Calculated properties

Q: What does GGA-PBE give for monoclinic ordered CdS<sub>0.25</sub>Se<sub>0.25</sub>Te<sub>0.5</sub> [Pm, no. 6]?
A: The calculated band gap is 0.3 eV.

Q: What does GGA-PBEsol give for cubic tin disulfide (SnS<sub>2</sub>) [Fd-3m, no. 227] (-1% uniaxial strain along [110])?
A: The calculated E<sub>g</sub> (direct) is 1.095 eV.
Experiment gives unstrained SnS2 (P-3m1) a smallest direct gap of 2.88 eV (optical measurement).

Task: estimate the GGA-PBEsol result for RhCuAl2 [P4/mmm] (-1% biaxial strain in the (001) plane).
Answer: calculated band gap 0.0 eV

Task: estimate the RPBE result for MgCu2 [Fd-3m] (at 15 GPa).
Answer: min. optical phonon freq. at Γ (imag. as negative) 115.3 cm-1

Q: What does GGA-PBEsol give for an ultrathin sheet of Bi<sub>2</sub>SeTe<sub>2</sub>?
A: The calculated E<sub>g</sub> (direct) is 1.173 eV.

Q: What does PET-OMat-S (machine-learned potential) give for trigonal Ir<sub>3</sub>CoAl<sub>6</sub> [P3m1, no. 156] (remark: without LO-TO splitting)?
A: The highest Γ-point phonon frequency is 399 cm-1.

Q: What does PW91 give for orthorhombic titanium aluminide (TiAl) [Pnma, no. 62]?
A: The average volume per atom is 16 Å³/atom.

Q: What does GGA-PBEsol give for Mo4AlSe8 [F-43m]?
A: The volumetric mass density is 6.679 g cm⁻³, the average nearest-neighbor distance is 2.434 Å, the cell parameter a is 10.12 Å and the mean distance d<sub>avg</sub> of the 4 nearest atoms from the Al site is 2.400 Å.

Task: estimate the GGA-PBE result for TaNbC2 [P-6] (at 2.5 GPa).
Answer: average volume per atom 12 Å³/atom

Q: What does PET-OMat-S (machine-learned potential) give for rhombohedral Pb<sub>4</sub>CdSeTe<sub>4</sub> [R3m, no. 160]?
A: The single-crystal elastic constant C44 is 16.58 GPa, the Poisson's ratio (Voigt–Reuss–Hill average) is 0.380, the longitudinal sound speed in the polycrystalline material is 2.537 km s⁻¹, the isotropic aggregate V<sub>S</sub> is 1.115 km s⁻¹ and the Debye temperature from elastic constants is 116.9 K.

Q: What does r²SCAN give for rhodochrosite (MnCO3) [R-3c]?
A: The effective mass of electrons is 1.36 m₀.

Task: estimate the GGA-PBE result for trigonal WSiC<sub>2</sub> [P3m1, no. 156].
Answer: average volume per atom 12 Å³/atom

Q: What does AIREBO (force field) give for cubic carbon (C) [Fd-3m, no. 227] (-1.5% biaxial strain in the (001) plane)?
A: The average volume per atom is 5 Å³/atom.
In experiments on unstrained C (Fd-3m), the volume is 5.67 Å³/atom (293 K, diffraction).

Q: What does MACE-MPA-0 (machine-learned potential) give for triclinic Sc<sub>2</sub>OSeTe [P1, no. 1]?
A: The isotropic aggregate V<sub>S</sub> is 2.100 km s⁻¹ and the Debye temperature from elastic constants is 256.2 K.

Q: What does GLLB-SC give for MgCdHF3 [Cmcm] (+0.5% biaxial strain in the (001) plane) (remark: doubtful)?
A: The effective mass of electrons is 1.25 m₀.

Task: estimate the LDA result for TiTaRu2 [Fm-3m].
Answer: average Fermi velocity 3.640 10⁵ m/s

Q: What does r2SCAN+rVV10 give for rhombohedral Sc<sub>2</sub>SnHfO<sub>6</sub> [R-3, no. 148] (at 3 GPa)?
A: The average volume per atom is 14 Å³/atom.

Q: What does HSE03 give for an atomically thin sheet of CuMgClBr3?
A: The net magnetic moment μ is 0.2 Bohr magnetons per atom.

Task: estimate the r2SCAN+D3(BJ) result for hexagonal AlBNAs [P-6m2, no. 187] (on the lattice of AlBNP) (remark: doubtful).
Answer: min. optical phonon freq. at Γ (imag. as negative) -167.4 cm-1

Task: estimate the GGA-PBEsol result for Sc2AlGaSiO8 [Cm] (+2% biaxial strain in the (010) plane).
Answer: cell parameter a 11.71 Å, b lattice parameter 2.893 Å, c lattice constant 9.857 Å, volumetric mass density 4.093 g cm⁻³, average nearest-neighbor distance 1.884 Å and shortest bond length from Sc to its first coordination sphere 1.948 Å

Q: What does GGA-PBEsol give for monoclinic Ag<sub>2</sub>BiPS<sub>4</sub> [C2/m, no. 12]?
A: The volumetric mass density is 6.381 g cm⁻³, the average nearest-neighbor distance is 2.597 Å, the cell parameter a is 12.27 Å, the b lattice parameter is 3.780 Å, the c lattice constant is 6.663 Å and the lattice angle β of the conventional cell is 100.4 degrees.

Task: estimate the CHGNet 0.3.0 (machine-learned potential) result for orthorhombic ordered Al<sub>0.5</sub>Ga<sub>0.5</sub>P<sub>0.5</sub>As<sub>0.5</sub> [Pmc2<sub>1</sub>, no. 26] (at 1 GPa).
Answer: average volume per atom 22 Å³/atom

Q: What does GGA-PBE give for trigonal HfZrSiO<sub>6</sub> [P3m1, no. 156]?
A: The volumetric mass density is 7.188 g cm⁻³, the average nearest-neighbor distance is 2.001 Å, the cell parameter a is 3.586 Å, the c lattice constant is 8.171 Å and the mean distance d<sub>avg</sub> of the 8 nearest atoms from the Si site is 2.036 Å.

Task: estimate the GGA-PBEsol result for tetragonal ordered Sc<sub>0.5</sub>Ga<sub>0.5</sub>N [P4/mmm, no. 123] (+3% biaxial strain in the (001) plane).
Answer: strain energy 19.70 meV per atom and mean in-plane stress σ<sub>∥</sub> (positive = tensile) 9.635 GPa

Task: estimate the HSE06@PBE result for 4H-silicon carbide (+4.5% biaxial strain in the (0001) plane).
Answer: calculated band gap 2.8 eV
As measured, unstrained SiC (4H, P63mc) has a band gap of 3.2 eV (indirect).

Q: What does WC give for monoclinic ScAl<sub>3</sub>O<sub>6</sub> [Cm, no. 8] (+2.4% biaxial strain in the (100) plane)?
A: The strain energy is 10.16 meV per atom and the mean in-plane stress σ<sub>∥</sub> (positive = tensile) is 6.555 GPa.

Task: estimate the PBE+D3 result for orthorhombic Mg<sub>3</sub>PAs [Pmm2, no. 25] (+3% biaxial strain in the (001) plane, other dimensions held).
Answer: strain energy 16.20 meV per atom and mean in-plane stress σ<sub>∥</sub> (positive = tensile) 3.489 GPa

Task: estimate the LDA result for cubic MnCoAgSn [F-43m, no. 216].
Answer: calculated band gap 0.0 eV

Q: What does GGA-PBE give for orthorhombic MgW [Cmmm, no. 65] (-3% biaxial strain in the (010) plane)?
A: The electronic density of states near the Fermi level (within about 0.2 eV) is 0.557 states/eV per atom, the strain energy is 26.50 meV per atom and the mean in-plane stress σ<sub>∥</sub> (positive = tensile) is -8.656 GPa.

Q: What does GGA-PBEsol give for stannite Cu<sub>2</sub>CdSiTe<sub>4</sub> [I-42m, no. 121] (at 8 GPa)?
A: The cell parameter a is 5.881 Å, the c lattice constant is 11.30 Å, the volumetric mass density is 6.611 g cm⁻³, the average nearest-neighbor distance is 2.484 Å, the shortest bond length from Cd to its first coordination sphere is 2.703 Å and the maximum first-shell Cd–neighbour separation r<sub>max</sub> is 2.703 Å.
When Cu2CdSiTe4 (tetragonal, I-42m) at ambient pressure is measured, a = 6.11 Å and the density is 5.8811 g/cm³ (calculated from X-ray cell).

Q: What does PET-MAD-S 1.6 (machine-learned potential) give for orthorhombic Sc<sub>2</sub>InY<sub>2</sub>N<sub>5</sub> [Immm, no. 71]?
A: The min. optical phonon freq. at Γ (imag. as negative) is 92.23 cm-1.

Task: estimate the r²SCAN result for monoclinic ordered Sc<sub>0.6</sub>Ga<sub>0.4</sub>N [C2/m, no. 12] (-2.25% biaxial strain in the (001) plane).
Answer: calculated E<sub>g</sub> (direct) 1.868 eV